At the r²SCAN level, LiNbO3-type lithium osmate shows a formation energy of -1.52 eV/atom.
At the PBE level, LaB₃O₆ (lanthanum metaborate) (P2₁, no. 4) shows a formation energy of -2.73 eV/atom.
At the r2SCAN+rVV10 level, spinel Y₂CdSe₄ shows a formation energy of -1.77 eV/atom.
At the r²SCAN level, A-site-ordered perovskite CaCu₃Fe₄O₁₂ (Im3̄, no. 204) shows a formation energy of -1.46 eV/atom.
At the r²SCAN level, CaCu₂O₃ (Pmmn, no. 59) shows a formation energy of -1.57 eV/atom.
According to r2SCAN+U, Cs₂K₂Ni₃F₁₀ (I4/mmm, no. 139) has a formation energy of -2.65 eV/atom.
According to r²SCAN, UCoSi (Pnma) has a formation energy of -0.45 eV/atom.
At the r2SCAN+rVV10 level, BaSrBiS₄ (P2₁, no. 4) shows a formation energy of -1.54 eV/atom.
Measurements on K2HfCl6 (Fm-3m) find a formation enthalpy of -1957 kJ/mol (298 K). At the PBE level, K₂HfCl₆ (potassium hexachlorohafnate) (P4/mnc, no. 128) shows a formation energy of -2.01 eV/atom.
According to r2SCAN+U, BaNiRh3O8 (R-3m) has a formation energy of -1.36 eV/atom.
At the r²SCAN level, CaRe3B4 (P63/m) shows a formation energy of -0.19 eV/atom.
At the r²SCAN level, Cs₃Al₇O₁₂ (R3m, no. 160) shows a formation energy of -2.87 eV/atom.
At the r²SCAN level, Ca₂BiI (R3̄m, no. 166) shows a formation energy of -1.36 eV/atom.
At the HSEsol level, CsSb (cesium monoantimonide) (P3₁21, no. 152) shows a formation energy of -0.48 eV/atom.
At the HSE06 level, Cs₄KF₅ (R3̄m, no. 166) shows a formation energy of -2.70 eV/atom.
According to r²SCAN, CsRbNa2H4 (P4mm) has a formation energy of -0.26 eV/atom.
According to r²SCAN, Mn5Pt2Ga (I4/mmm) has a formation energy of -0.50 eV/atom.
At the r²SCAN level, RbFeN2 (Fd-3m) shows a formation energy of 0.00 eV/atom.
According to r2SCAN+rVV10, PdClF (P2₁, no. 4) has a formation energy of -1.04 eV/atom.
At the r²SCAN level, TlCu₂FeS₃ (Pma2, no. 28) shows a formation energy of -0.41 eV/atom.
At the r2SCAN+rVV10 level, Ca₆Rh (C2/m, no. 12) shows a formation energy of -0.16 eV/atom.
As measured, Ba3UO6 (phase not stated) has a formation enthalpy of -3210.4 kJ/mol (298.15 K, solution calorimetry). At the PBE level, Ba₃UO₆ (R3̄, no. 148) shows a formation energy of -3.06 eV/atom.
Measurements on NiGa (Pm-3m) find a formation enthalpy of -89.81 kJ/mol (powder, 298 K, direct synthesis calorimetry). According to r2SCAN+rVV10, B2 NiGa has a formation energy of -0.38 eV/atom.
According to r2SCAN+U, CsAgMnO3 (Pmma) has a formation energy of -1.30 eV/atom.
At the r²SCAN level, Ag3P2O7 (Cmm2) shows a formation energy of -1.45 eV/atom.
According to r2SCAN+U, Rb₂LiCoF₆ (P3̄m1, no. 164) has a formation energy of -2.77 eV/atom.
According to r2SCAN+rVV10, NaLaS₂ (sodium lanthanum sulfide) (R3̄m, no. 166) has a formation energy of -2.13 eV/atom.
At the r2SCAN+rVV10 level, Sr₂UF₈ (I4/mmm, no. 139) shows a formation energy of -4.13 eV/atom.
According to r²SCAN, RuAsTe (P2₁/c, no. 14) has a formation energy of -0.34 eV/atom.
According to PBE, CrIr₃ (P6₃/mmc, no. 194) has a formation energy of -0.23 eV/atom.
At the r²SCAN level, Cs₂Ba₂PtPo₂ (R3̄m, no. 166) shows a formation energy of -1.07 eV/atom.
According to r²SCAN, AgZn2BS4 (I-4) has a formation energy of -0.60 eV/atom.